DFT results

hybrid DFT (HSE06) gives ZnIn2SnN4 [#82] (applied [100]–[001] shear of +6.75%) a theoretical smallest direct gap of 0.667 eV, a strain energy Es of 20.63 meV/atom and a shear stress component of 6.958 GPa.

PBE0 gives dicadmium stannate (Cd2SnO4) [#74] (at the lattice parameters of Mg2SnO4) a theoretical smallest direct gap of 3.202 eV.

DFT (r2SCAN) predicts that CsIrS2 [P-3m1] has a theoretical smallest direct gap of 1.758 eV.

PBEsol+SOC gives MgZn2Se3 [P3m1] a theoretical smallest direct gap of 1.293 eV.

DFT (r2SCAN) predicts that ScAuO2 [#166] ((0001)-plane biaxial strain: +3%, cell clamped out of plane) has a theoretical smallest direct gap of 2.445 eV.

hybrid DFT (HSE06) predicts that NaAuS2 [#12] has a theoretical smallest direct gap of 2.118 eV.

AM05 predicts that zinc-blende CdSe [F-43m] (+2.4% biaxial strain in the (110) plane) has a theoretical smallest direct gap of 0.341 eV. As measured, unstrained CdSe (sphalerite, F-43m) has a band gap of 1.7 eV (300 K, direct).

hybrid DFT (HSE06) gives Mg2CdZn3Te6 [P3m1] (+2.4% biaxial strain in the (0001) plane, other dimensions held) a theoretical smallest direct gap of 1.906 eV.

rVV10 gives stibnite-type bismuth sulphide (biaxially strained by +1.5% in the (100) plane) a theoretical smallest direct gap of 1.254 eV. Experiment gives Bi2S3 (Pnma) a smallest direct gap of 1.7 eV (electrodeposited film).

DD-r²SCANH gives Na2SrGeCl6 [#146] (at the lattice parameters of Ag2SrGeCl6) a theoretical smallest direct gap of 6.543 eV.

evGW0@PBEsol gives calcium monosulfide (CaS) [#160] a theoretical smallest direct gap of 5.155 eV. In the lab, CaS (Fm-3m) shows a smallest direct gap of 5.34 eV.

TPSSh predicts that BaHfV2O8 [#164] ((10-10)-plane biaxial strain: +2%, cell clamped out of plane) has a theoretical smallest direct gap of 4.075 eV.

PBEsol+D3 gives GaBP2 [#115] (uniaxial [001] strain of +1%, laterally clamped) a theoretical smallest direct gap of 0.740 eV.

mBJ predicts that Mg3CdTe4 [#215] has a theoretical smallest direct gap of 2.775 eV. In the lab, Mg3CdTe4 (alloy, F-43m) shows a band gap of 2.8 eV (film).

rev-vdW-DF2 predicts that akimotoite (magnesium metasilicate) has a theoretical smallest direct gap of 6.265 eV. When MgSiO3 (enstatite, Pbca) is measured, the band gap is 8.8 eV (300 K, normal-incidence specular reflectance).

SCAN0 gives Mg2SnSiP4 [#82] a theoretical smallest direct gap of 3.124 eV.

HISS predicts that ZnHg3S4 [#38] (at the lattice parameters of ZnHg3Se4) has a theoretical smallest direct gap of 1.184 eV.

r²SCAN0 gives SrV2O6 [C2/m] (+1.6% biaxial strain in the (010) plane) a theoretical smallest direct gap of 5.287 eV.

MS2 predicts that TiGeO4 [#119] has a theoretical smallest direct gap of 3.129 eV.

DFT (PBEsol) gives Rb2PdS2 [#71] (uniaxial [100] strain of +0.5%) a theoretical smallest direct gap of 1.561 eV.

hybrid DFT (HSE06) gives stannite Cu2ZnGeSe4 [I-42m] (+3.6% shear strain between [001] and [100]) a theoretical smallest direct gap of 0.881 eV, a strain energy Es of 3.627 meV/atom and a shear stress component of 1.460 GPa. As measured, unstrained Cu2ZnGeSe4 (I-4) has a band gap of 1.38 eV (powder, diffuse reflectance).

AM05 gives ScAlN2 [#160] (biaxially strained by -1% in the (11-20) plane) a theoretical smallest direct gap of 3.061 eV.

hybrid DFT (HSE06) predicts that LaFCl2 [#15] has a theoretical smallest direct gap of 6.520 eV.

mBEEF predicts that MgCdZnS3 [R3m] (-2% uniaxial strain along [11-20]) has a theoretical smallest direct gap of 2.545 eV.